Ti3Se in Pm-3n by SG4 -> V/N 15.2 Å³/atom
Sr2MgAu3Al4 in C222, lead substitutional on aluminum (site 1 of 3), 1 in 12 by r2SCAN-L -> DOS near EF (about ±0.4 eV) 0.475 states/eV per atom
BaLa2Se3 in P-3m1, tellurium substitutional on selenium (next to 3 Ba and 3 La), 1 in 12 by r2SCAN -> energy of substitution 0.86 eV
Fr3HCl2 in P-3m1, barium substitutional on francium (next to 3 Cl and 3 H), 1 in 12 by LDA (remark: doubtful) -> total magnetic moment per cell 0.001 μ_B, maximum atom-resolved spin moment 0.000 μ_B
NdCoGe2 in Cmcm, (0 0 1) surface, 4.1 Å film by PBEsol+SOC -> net spin moment 0.83 μ_B/atom
SrRhBi in P21/m, (0 1 0) surface, 11.3 Å film by HSEsol -> vacuum work function 3.40 eV
KSrRhH6 in F-43m, (1 1 0) surface, 10.8 Å film by PET-OMat-S (machine-learned potential) -> surface energy 0.33 J m⁻²
La5Pt2Sn in Fmmm by v2-sregTM -> DOS near EF (about ±0.4 eV) 1.091 states/eV per atom
hafnium disulphide, zirconium substitutional on hafnium in a sheet, 1 in 16 by HISS -> electron affinity χ 4.92 eV
ordered In0.8Ga0.2As in Cm by HSE06 -> theoretical max. energy gap near EF 0.338 eV, theoretical energy of the lowest unoccupied state relative to the highest occupied state 0.338 eV [experiment: In0.8Ga0.2As (alloy, zinc blende, F-43m): band gap 0.55 eV (film, 77 K, photoluminescence)]
Sb2Se in P-3m1, neutral selenium-site vacancy (6-fold site), 36-atom cell, Se-rich by HSE06+D3(BJ) (remark: doubtful: it includes the strain energy of another functional's geometry) -> E_f 2.29 eV
lithium thioantimonate in I-42m, phosphorus substitutional on antimony, 1 in 8 by PBEsol -> theoretical max. energy gap near EF 2.122 eV, theoretical energy of the lowest unoccupied state relative to the highest occupied state 2.122 eV
ordered Sr0.5Ca0.5Ag in P4/mmm, (1 1 0) surface, 5.3 Å film by r2SCAN -> vacuum work function 2.49 eV
ordered AgInS0.5Te1.5 in C2, arsenic substitutional on sulfur, 1 in 4 by PBEsol -> theoretical energy of the lowest unoccupied state relative to the highest occupied state 0.000 eV
ordered In0.5Ga1.5Te5 in Cm by TPSSh -> theoretical Eg 1.24 eV
ordered In0.2Ga0.6Al0.2Sb in Cm, (0 1 0) surface, 6.6 Å film by PET-OMat-S (machine-learned potential) -> surface energy 0.45 J m⁻²
FeSn2 in I4/mcm by r2SCAN (remark: not the ground state) -> DOS near EF (about ±0.4 eV) 0.505 states/eV per atom, electron spin polarization in an energy window around EF -17.10 %, maximum atom-resolved spin moment 2.451 μ_B [experiment: ordered moment 1.64 μB (C16 (CuAl2 type), for Fe, 5 K)]
Sc2Ag2C in R-3m by PBEsol -> bulk modulus 96 GPa
MgScPd6 in P4/mmm, neutral palladium-site vacancy (next to 8 Pd and 4 Sc), 32-atom cell, from the pure elements by vdW-DF3-opt1 (remark: doubtful: it includes the strain energy of another functional's geometry) -> E_f 1.78 eV
FeRhNi2 in P4/mmm, copper substitutional on iron, 25% Cu by HSE12s -> DOS near EF (about ±0.4 eV) 0.359 states/eV per atom, electron spin polarization in an energy window around EF -45.85 %, total magnetic moment per cell 21.3 μ_B, maximum atom-resolved spin moment 3.701 μ_B
KRuPb2O6 in P21/c by MACE-MPA-0 (machine-learned potential) (remark: doubtful) -> E_form -1.24 eV per atom
ordered Zr0.625Ti0.375Se in Cm by PET-MAD-S 1.6 (machine-learned potential) -> elastic-constant Debye temperature TD 372.9 K
CaPt2Ga2 in I4/mmm, (100) surface, 8.2 Å film by r2SCAN+rVV10 -> DOS near EF (about ±0.2 eV) 0.407 states/eV per atom
Au7In6Sb2 in P-3m1, (0001) surface, 18.7 Å film by SOGGA (remark: doubtful) -> DOS near EF (about ±0.2 eV) 0.420 states/eV per atom
Co3Si in P63/mmc, cadmium substitutional on cobalt, 1 in 18 by vdW-DF-cx -> DOS near EF (about ±0.4 eV) 1.371 states/eV per atom
stibnite Sb2S3 in Pnma, Be substituting for Sb (5-fold site), 1 in 16 by r2SCAN+rVV10 (remark: doubtful: a label or description may not fit the structure that was computed) -> average of the 5 shortest interatomic distances from the doping site 2.477 angstrom
W6Si3C2N in P2 by LDA (remark: doubtful: it includes the strain energy of another functional's geometry) -> enthalpy of mixing ΔH_mix from the Pmm2 end members W2SiN and W2SiC -11.08 meV atom⁻¹
TaMnPt2 in I4/mmm, (1 0 0) surface, 3.9 Å film by PBEsol -> vacuum work function 4.80 eV
V4WRu in Cmmm, (1 0 0) surface, 8.4 Å film by HSE06 -> theoretical Eg 0.00 eV
Rb2NaNiF6 in Fm-3m by HSE06 -> maximum atom-resolved spin moment 1.046 μ_B
Li3Tl in Fm-3m, Cd substituting for Tl, 1 in 8 by HISS -> DOS near EF (about ±0.4 eV) 0.328 states/eV per atom
ScSeS in P21, (1 0 0) surface, 11.0 Å film by PBEsol (remark: doubtful: differences from other cells or methods may come from unequal k-meshes, smearings or other settings) -> surface energy 0.65 J m⁻²